r2SCAN meta-GGA predicts that hexagonal LaNi4Ga6 (P-6m2) has a computed band gap of 0.00 eV.

r2SCAN meta-GGA predicts that triclinic Hf15ReO32 (P1) has a bulk modulus of 196 GPa.

As measured, YVO4 (I41/amd) has a band gap of 3.8 eV and a density of 4.21 g/cm³ (zircon). HSE06 hybrid DFT predicts that wakefieldite (YVO4) has a computed least direct gap of 4.59 eV, a density of 4.26 g/cm³ and an energy above competing phases of -201 meV/atom.

r2SCAN meta-GGA gives a (114) slab of tetragonal NbNi2B2 (I4/mmm) a work function of 4.46 eV.

an optimally tuned hybrid (PBE-based) predicts that tetragonal CuAl3P2Se2 (P-4m2) has a tuned share of exact exchange at short range of 28.3 % and a spread of the Wannier function that it's tuned on of 0.64 Å².

r2SCAN meta-GGA predicts that orthorhombic Zn2AlO2N (Cmc21) has a volume of 11.2 Å³ per atom.

r²SCAN0 predicts that cubic Hf7OsO16 (Fm-3m) has a magnetic moment of 0.00 μB per atom.

HSE06 hybrid DFT predicts that orthorhombic Sr2CaAlO4F (Ima2) has a computed band gap of 6.14 eV.

As measured, Ta3Be2 (P4/mbm) has a density of 13.27 g/cm³ (X-ray density). r2SCAN meta-GGA predicts that tetragonal Ta3Be2 (P4/mbm) has a density of 13.24 g/cm³, an energy above competing phases of -4 meV/atom, a cohesive energy of 6.50 eV/atom and a states at Fermi level of 0.69 per eV per atom.

Experiment gives ErRhSn (P-62m) a volume of 20.32 Å³/atom (diffraction). r2SCAN meta-GGA predicts that hexagonal ErRhSn (P-62m) (spin-paired calculation) has a volume of 20.4 Å³ per atom.

r2SCAN meta-GGA predicts that orthorhombic MgCd2MnTe4 (Pmm2) has a shear modulus of 14 GPa and a Young's modulus of 37 GPa.

r²SCAN+rVV10 predicts that rhombohedral NaBiF6 (R-3) has a magnetic moment of 0.00 μB per atom.

r2SCAN meta-GGA gives the (01-15) surface of Nd2Ga2Se (R-3m) (remark: on (01−15), next to Ga and Nd) a barrier to splitting adsorbed H2 in r2SCAN of 0.68 eV, a barrier to splitting gaseous H2 in r2SCAN of 0.511 eV, an energy of H2's fragments side by side in r2SCAN of -0.60 eV and a transition-state energy for splitting H2 in r2SCAN of 0.51 eV.

r²SCAN+rVV10 predicts that M'-HoTaO4 has a formation energy of -3.64 eV per atom.

r2SCAN meta-GGA gives the (110) surface of SrB4O7 (Pmn21) a surface energy of 1.09 J/m².

r²SCAN+U gives a (110) slab of monoclinic MgNiGe2O6 (C2/c) a surface energy of 1.01 J/m².